Simulation summary

Within GGA-PBEsol, a two-dimensional (2D) nanosheet of SnPtSe₂S₂ is found to have a frequency of the lowest Γ-point optical mode (negative values denote imaginary frequencies) of 86.19 cm⁻¹.
Within Stillinger-Weber (force field), Cd₂ZnSeTe₂ (P3m1, trigonal) is found to have an elastic stiffness c44 of 22.37 GPa, a νH of 0.294, a polycrystalline P-wave velocity of 3.783 km s⁻¹, a transverse acoustic velocity vT in polycrystalline form of 2.042 km s⁻¹ and a Debye temperature ΘD from the average sound velocity of 218.5 K.
ordered Mg₀.₅Zn₀.₅O (P-4m2, tetragonal) was studied in HSE06@PBE, where its theoretical band gap Eg equals 3.74 eV. Experiment gives Mg0.5Zn0.5O (alloy) a band gap of 4.5 eV (film, metastable solid solution).
Within PW91, HgCd₂S₂Se (Imm2, orthorhombic) is found to have a hole effective mass (harmonic mean over directions) of 0.117 mₑ.
Within r²SCAN, Ge₂BC₂ (I4/mmm, tetragonal) (remark: without LO-TO splitting) is found to have an ω_max(Γ) of 1571 cm⁻¹.
Within GGA-PBEsol, cubic SrWO₃ is found to have a density of states within about 0.2 eV of the Fermi energy of 0.321 states/eV per atom, an arithmetic mean of the Voigt and Reuss shear moduli of 80.08 GPa, a Young's modulus E in the Hill approximation of 213.4 GPa, an elastic stiffness c11 of 423.2 GPa, an elastic stiffness c12 of 106.2 GPa and an elastic stiffness c44 of 48.79 GPa.
GaTe (Pm-3m, cubic) was studied in MACE-MPA-0 (machine-learned potential), where its atomic volume equals 24.5 Å³/atom. Experiment gives GaTe (C2/m) a volume of 29.94 Å³/atom (diffraction).
TaRu (P4/mmm, tetragonal) (ε_biax = -2% in the (001) plane) was studied in GGA-PBEsol, where its density of states within about 0.2 eV of the Fermi energy equals 1.002 states/eV per atom and its ⟨vF⟩ equals 5.104 10⁵ m/s.
ordered In₀.₆₂₅Ga₀.₃₇₅Se₀.₆₂₅S₀.₃₇₅ (Pm, monoclinic) was studied in HSE06@PBE, where its theoretical band gap Eg equals 1.38 eV.
Within GFN1-xTB (tight binding), Ga₂AlPAs₂ (Imm2, orthorhombic) (ε_biax = -0.5% in the (001) plane) is found to have a strain energy of 0.328 meV per atom and a ⟨σ∥⟩ (tension positive) of -0.470 GPa.
Within PBE+D3(BJ), MgF₂ (P-3m1, trigonal) is found to have a theoretical density of 2.835 g/cm^3, an average nearest-neighbor distance ⟨dNN⟩ of 2.020 Å, an a-axis lattice constant of 3.097 Å and an avg. NN distance at the F site (3 neighbors) of 2.020 Å. In experiments on MgF2 (sellaite, P42/mnm), the density is 3.177 g/cm³ (X-ray).
GeBr4 (P21/c) (+4.5% biaxial strain in the (001) plane) was studied in HSE06@PBE, where its theoretical minimum direct energy gap equals 4.239 eV.
body-centered cubic Pt was studied in r²SCAN, where its atomic volume equals 15.6 Å³/atom. Experiment gives Pt (Fm-3m) a volume of 15.09 Å³/atom (diffraction).
W2Mo2S3Se5 (Pm) (-1.2% biaxial strain in the (001) plane) was studied in DFT-LDA, where its theoretical band gap Eg equals 0.72 eV.
Within TPSS, Nb₂W₂Mo (Cm, monoclinic) (ε_biax = -3% in the (001) plane) is found to have a density of states within about 0.2 eV of the Fermi energy of 0.497 states/eV per atom.
α-cristobalite SiO₂ (P4₃2₁2, tetragonal) was studied in GGA-PBEsol, where its hole effective mass (harmonic mean over directions) equals 1.893 mₑ.